Q: What does GGA-PBEsol give for HfZrTi2S8 (Pm)?
A: The calculated minimum direct energy gap is 0.419 eV.

Task: estimate the HSE result for a sheet of InTe.
Answer: calculated minimum direct energy gap 2.466 eV

Q: What does LDA give for MgGeN2 (I-42d)?
A: The calculated minimum direct energy gap is 2.995 eV.
Experiment gives MgGeN2 (Pna21) a band gap of 4.28 eV (film, optical transmittance).

Q: What does GGA-PBEsol give for a freestanding sheet of CdGeI6 (strained +0.8% along both in-plane axes)?
A: The calculated minimum direct energy gap is 0.445 eV.

Q: What does HSE06@PBE give for RbBiO2 (R-3m)?
A: The calculated minimum direct energy gap is 2.742 eV.

Task: estimate the LDA result for CsKMgSe2 (P-4m2) (at 4.5 GPa).
Answer: calculated minimum direct energy gap 1.954 eV

Task: estimate the SCAN result for Sn2Ge2SSe7 (Cm).
Answer: calculated minimum direct energy gap 0.340 eV

Task: estimate the GGA-PBE result for B2 RbI ((001) in-plane biaxial strain of +2%, no out-of-plane cell relaxation).
Answer: calculated minimum direct energy gap 3.392 eV
Measurements on unstrained RbI (NaCl structure, Fm-3m) find a band gap of 6.3 eV.

Q: What does HSEsol give for a freestanding sheet of Ge2SSe3 (lattice fixed to that of Sn2SSe3)?
A: The calculated minimum direct energy gap is 0.839 eV.

Q: What does GGA-PBEsol give for α-CsSnI3 (+2% uniaxial deformation along [001]) (remark: doubtful: the gap is so narrow that the bands may be crossed or inverted)?
A: The calculated minimum direct energy gap is 0.097 eV.

Task: estimate the HSE06@PBE result for GaAl2P3 (Cmc21) (Cmc21 ordering, 33% unlike pairs).
Answer: calculated minimum direct energy gap 2.544 eV

Q: What does PBE0 give for bulk Janus 3R-MoSSe?
A: The calculated minimum direct energy gap is 2.966 eV.